fct PtFe, at 1.5 GPa by LDA (VWN) → calculated band-gap energy 0.00 eV
HfGeO₄ (P4̄m2, tetragonal) by HSEsol → calculated band-gap energy 2.32 eV
PtHgSeTe (P4/mmm), on the lattice of PtPbSeTe by LDA → calculated band-gap energy 0.00 eV
HfTa₂NbO₈ (Imm2, orthorhombic) by rev-vdW-DF2 → calculated band-gap energy 0.00 eV
InB₃N₂As₂ (Imm2, orthorhombic) by LDA → calculated band-gap energy 0.67 eV
2H delafossite CuAlO₂, at 5 GPa by PBE+D3 → calculated band-gap energy 1.96 eV
Ge₃SiO₈ (P2, monoclinic), +0.5% biaxial strain in the (001) plane by GLLB-SC → calculated band-gap energy 4.72 eV
SnCO₄ (C2, monoclinic) by HSE06@PBE → calculated band-gap energy 4.04 eV
Sr₂TiRuO₆ (P4/mmm, tetragonal), at 4 GPa by HSE06 → calculated band-gap energy 0.00 eV
NaAsTe₂ (P4/mbm, tetragonal), at 1.5 GPa by optB88-vdW → calculated band-gap energy 0.00 eV
Al₂SbBr (Cm, monoclinic) by HSE06@PBE → calculated band-gap energy 0.67 eV
AlIn₃P₄ (P4̄3m, cubic), +2% uniaxial strain along [110], other dimensions held by optB88-vdW → calculated band-gap energy 1.00 eV; vs measured: AlIn3P4 (alloy, P63mc): band gap = 2.05 eV (nanostructure, 300 K, cathodoluminescence)
Bi₂Te₃ (R3̄m, rhombohedral) by LDA → calculated band-gap energy 0.18 eV; vs measured: band gap = 0.15 eV (tellurobismuthite)
ZnTe (P3m1) by revPBE → calculated band-gap energy 1.42 eV; vs measured: ZnTe (phase not stated): band gap = 2.26 eV (300 K, direct; zincblende and wurtzite not distinguished)
SnGeSSe₃ (P3m1, trigonal) by HSE06@PBE → calculated band-gap energy 0.63 eV
Cs₂NaScBr₆ (Fm3̄m, cubic), on the lattice of Cs2NaScI6 by PBEsol → calculated band-gap energy 3.15 eV